| Compound | Symmetry | Case | Functional | Remark | Result | experimental value |
|---|---|---|---|---|---|---|
| PtNi3Si4 | Pm | +1.5% biaxial strain in the (001) plane, other dimensions held | PET-MAD-S 1.6 (machine-learned potential) | - | total energy per atom referenced to zero strain 6.693 meV atom⁻¹; average in-plane stress (σ_xx + σ_yy)/2 (tensile > 0) 5.405 GPa | - |
| AuSbSSe | R3m, No. 160 | - | GGA-PBEsol | - | a-axis length 4.148 Å; unit cell dimension c 22.60 Å; density 6.357 g/cc; nearest-neighbor distance averaged over all atoms 2.408 Å; smallest first-neighbour distance of selenium 2.379 Å; largest Se–ligand distance in the first coordination shell 2.379 Å | - |
| carbon (C) | - | 2D form, +2% in-plane uniaxial strain perpendicular to the shortest lattice vector | HSE | doubtful | workfunction 4.35 eV | - |
| Hf2SSe3 | P3m1, No. 156 | (0001)-plane biaxial strain: -1.5%, cell clamped out of plane | optB88-vdW | - | theoretical VBM–CBM gap 0.32 eV | unstrained Hf2SSe3 (alloy, P-3m1): band gap = 1.35 eV (300 K, optical absorption edge) |